{"compound": "cotunnite (PbCl₂)", "system": "(010) in-plane biaxial strain of +1.2%", "measured": "PbCl2 (Pnma): a = 7.608, b = 4.525, c = 9.03 Å (diffraction, on the paper's own axes); unstrained PbCl2 (Pnma): density 5.899 g/cm³ (273 K)", "method": "PBEsol", "unit-cell edge length a [Å]": 7.631, "unit cell dimension b [Å]": 4.435, "c [Å]": 9.175, "ρ [g cm⁻³]": 5.950, "average nearest-neighbour interatomic distance [Å]": 2.847, "min. Pb–1NN distance [Å]": 2.830}
{"compound": "rock-salt BaSe", "space_group": "Fm-3m", "measured": "volume 35.94 Å³/atom (diffraction)", "method": "PBEsol", "average volume per atom [Å3/atom]": 35.3}
{"compound": "TiMo3CN3", "space_group": "P3m1", "system": "+3.38% shear strain between [1-100] and [0001]", "method": "MS2", "average DOS within approximately ±0.2 eV of the Fermi level [states/eV per atom]": 0.311}
{"compound": "Ga4TeSe2S", "space_group": "P3m1", "system": "-1.5% biaxial strain in the (0001) plane", "method": "PET-MAD-S 1.6+D3(BJ) (machine-learned potential)", "lowest optical-branch frequency at the BZ center (negative for an imaginary mode) [cm^-1]": 19.75}
{"compound": "SrV₂As₂", "space_group": "P-3m1, No. 164", "system": "at the lattice parameters of SrMn₂As₂", "method": "PBE", "net magnetization [μ_B/atom]": 0.00}
{"compound": "SrO", "space_group": "P4/nmm", "measured": "SrO (Fm-3m): smallest direct gap 5.79 eV (at X, at an unstated temperature, by optical measurements, on a single crystal)", "method": "HSE06", "calculated Eg^dir [eV]": 4.784}
{"compound": "zinc-blende AlP", "space_group": "F-43m", "measured": "zone-centre TO phonon 13.2 THz", "method": "RPBE+D4", "remark": "without LO-TO splitting", "highest phonon wavenumber at q = 0 (without LO–TO splitting) [cm^-1]": 453}
{"compound": "Ge2C", "space_group": "P-3m1", "method": "PBE", "ρ [g cm⁻³]": 4.929, "average nearest-neighbour interatomic distance [Å]": 2.099, "unit-cell edge length a [Å]": 3.713, "c [Å]": 8.874, "mean first-shell distance at the Ge site [Å]": 2.311}
{"compound": "Ba₂SnTiO₆", "space_group": "P4mm, No. 99", "method": "PBE", "formation energy from the elements [eV/atom]": -2.64}
{"compound": "ordered SnS₁.₅Se₀.₅", "space_group": "P3m1, No. 156", "system": "(0001) in-plane biaxial strain of +2%", "method": "LDA", "calculated Eg^dir [eV]": 0.750}
{"compound": "InGa₂N₃", "space_group": "Cm, No. 8", "system": "(001) in-plane biaxial strain of -1.5%", "method": "PET-OMat-S (machine-learned potential)", "average volume per atom [Å3/atom]": 12.9}
{"compound": "Ba₂SrSi₆", "space_group": "P-3m1, No. 164", "method": "PBEsol", "average volume per atom [Å3/atom]": 24.0}
{"compound": "GaAlN2O8", "space_group": "C2", "method": "PBE", "static relative permittivity": 6.4}
{"compound": "ordered Sn₀.₅Ge₀.₅O₂", "space_group": "P321, No. 150", "system": "under an applied pressure of 0.5 GPa", "method": "r²SCAN", "calculated E_gap [eV]": 2.89}
{"compound": "InAl₂P₃", "space_group": "P3m1, No. 156", "system": "uniaxially strained by +2% along [1-100], zero transverse strain", "method": "PBE", "average nearest-neighbour interatomic distance [Å]": 2.417, "min. Al–1NN distance [Å]": 2.375, "distance from Al to its farthest first-shell neighbor [Å]": 2.457}
{"compound": "Mo3Re", "space_group": "P4/mmm", "method": "LDA", "average DOS within approximately ±0.2 eV of the Fermi level [states/eV per atom]": 0.856, "average Fermi velocity [10⁵ m/s]": 5.199}
{"compound": "W₅Co", "space_group": "Cmmm, No. 65", "system": "under an applied pressure of 7.5 GPa", "method": "PBE", "average DOS within approximately ±0.2 eV of the Fermi level [states/eV per atom]": 0.878, "spin polarisation near the Fermi level [%]": -18.09, "max. atomic spin moment ms [μB]": 1.220}
{"compound": "Ag2TaNbO6", "space_group": "R3", "method": "PBEsol", "CBM effective mass [m₀]": 0.59}
{"compound": "Cu3PTe4", "space_group": "I-42m", "system": "+1% biaxial strain in the (100) plane", "method": "PBEsol", "average volume per atom [Å3/atom]": 25.2}
{"compound": "ordered SrHf₀.₅Ti₀.₅O₃", "space_group": "Pmm2, No. 25", "method": "PBEsol", "average volume per atom [Å3/atom]": 12.9}
{"compound": "ordered Hf₀.₂₅Zr₀.₅Ti₀.₂₅O₂", "space_group": "I-4, No. 82", "method": "PBE", "unit-cell edge length a [Å]": 5.059, "c [Å]": 10.54, "ρ [g cm⁻³]": 6.611, "average nearest-neighbour interatomic distance [Å]": 1.984}
{"compound": "Sr₂ZrPbO₆", "space_group": "Fm-3m, No. 225", "method": "r²SCAN", "calculated Eg^dir [eV]": 3.226}
{"compound": "zinc-blende GaSb", "space_group": "F-43m, No. 216", "system": "(001) in-plane biaxial strain of +1.5%", "method": "vdW-DF2", "lowest optical-branch frequency at the BZ center (negative for an imaginary mode) [cm^-1]": 177.2}
{"compound": "ZrMoS₄", "space_group": "Cm, No. 8", "method": "optB88-vdW", "average DOS within approximately ±0.2 eV of the Fermi level [states/eV per atom]": 0.624}
{"compound": "BaSrNi₃F₁₀", "space_group": "C2/m, No. 12", "method": "r²SCAN", "net magnetization [μ_B/atom]": 0.00}
{"compound": "double perovskite La₂CrFeO₆", "space_group": "R-3, No. 148", "system": "uniaxially strained by -3% along [0001], zero transverse strain", "method": "revTPSS", "remark": "not the ground state", "average DOS within approximately ±0.2 eV of the Fermi level [states/eV per atom]": 0.655, "spin polarisation near the Fermi level [%]": -13.96, "max. atomic spin moment ms [μB]": 2.717}
{"compound": "BiVC2", "space_group": "P63mc", "method": "PBE", "remark": "doubtful: it includes the strain energy of another functional's geometry", "formation energy from the elements [eV/atom]": 0.88}
{"compound": "Fe₁₀Bi₄As", "space_group": "R-3m, No. 166", "method": "PBE", "net magnetization [μ_B/atom]": 1.69}
{"compound": "CrCoTe2", "space_group": "P-3m1", "method": "AM05", "average DOS within approximately ±0.2 eV of the Fermi level [states/eV per atom]": 0.791, "average Fermi velocity [10⁵ m/s]": 2.804, "spin polarisation near the Fermi level [%]": -13.85, "max. atomic spin moment ms [μB]": 3.053}
{"compound": "Mg₂CaHgO₄", "space_group": "R3m, No. 160", "system": "under an applied pressure of 20 GPa", "method": "r2SCAN+D3(BJ)", "calculated Eg^dir [eV]": 2.210}
{"compound": "TiVO₄", "space_group": "P2₁/m, No. 11", "system": "-4.5% (100) biaxial strain, out-of-plane dimension fixed", "method": "PBE", "average nearest-neighbour interatomic distance [Å]": 1.789, "min. V–1NN distance [Å]": 1.711, "distance from V to its farthest first-shell neighbor [Å]": 1.919}
{"compound": "CsCr₂O₆", "space_group": "Fd-3m, No. 227", "method": "optB86b-vdW", "remark": "doubtful: it includes the strain energy of another functional's geometry", "formation energy from the elements [eV/atom]": -1.87}